InY6Li [P-6m2]; PET-MAD-S 1.6 (machine-learned potential); volume 29 Å³/atom
monoclinic Pt2SnTiS8 [C2/m, No. 12]; DFT (PBE); volume 22 Å³/atom
rhombohedral ZrGeO4 [R-3m, No. 166]; r2SCAN meta-GGA; volume 26 Å³/atom [experiment: ZrGeO4 (I41/a): volume 10.41 Å³/atom (diffraction)]
tetragonal AgCs2SbI6 [P4/mmm, No. 123], at 6 gigapascals; DFT (PBE); volume 37 Å³/atom
rhombohedral HgPbSeTe [R3m, No. 160], at 1.5 gigapascals; DFT (PBEsol); volume 27 Å³/atom
CdHgSe2 [P-4m2]; Stillinger-Weber (force field); volume 28 Å³/atom
rhombohedral ZnMgO2 [R3m, No. 160], at 6 gigapascals; DFT (PBE); volume 12 Å³/atom
rhombohedral AlSc3N4 [R-3m, No. 166]; DFT-LDA; volume 10 Å³/atom